* Hf3ZnN (Cmcm), (130) surface: r2SCAN meta-GGA (remark: on (130), next to Hf and Zn) energy of H2's fragments side by side in r2SCAN -1.86 eV
* FeAlSn (I4mm): r2SCAN meta-GGA volume 15.7 Å³/atom
* stannite-type Cu2HgGeS4: DD-r2SCANH with spin-orbit coupling calculated band gap 0.87 eV; vs experiment: Cu2HgGeS4 (high-temperature orthorhombic, Pmn21): band gap 1.6 eV
* Cu2ZnSiSe4 (Pmn21): an optimally tuned hybrid with spin-orbit coupling calculated band gap 1.88 eV; vs experiment: band gap 2.35 eV (roughly, a direct gap, at room temperature, by electrolyte electroreflectance, on a single crystal)
* In3Al8BiP12 (P1): r2SCAN meta-GGA volume 22.5 Å³/atom
* Cu5 Ga3 Sc2 (Cmc21), (001) facet: BEEF-vdW, on RPBE's structures adsorption energy of OH by BEEF-vdW -1.94 eV, adsorption energy of Cl by BEEF-vdW -2.55 eV, adsorption energy of Cl less that of OH by BEEF-vdW -0.61 eV
* alpha-PbO2-type SnO2 (Pbcn), Mo on Sn's site: r2SCAN, against HSE06's band edges defect's deepest level, from the nearer band edge 1.09 eV
* Pd6AuZn (C2/m): r2SCAN meta-GGA density 12.43 g/cm³, energy above competing phases 2 meV/atom, cohesive energy 3.90 eV/atom, states at Fermi level 0.93 per eV per atom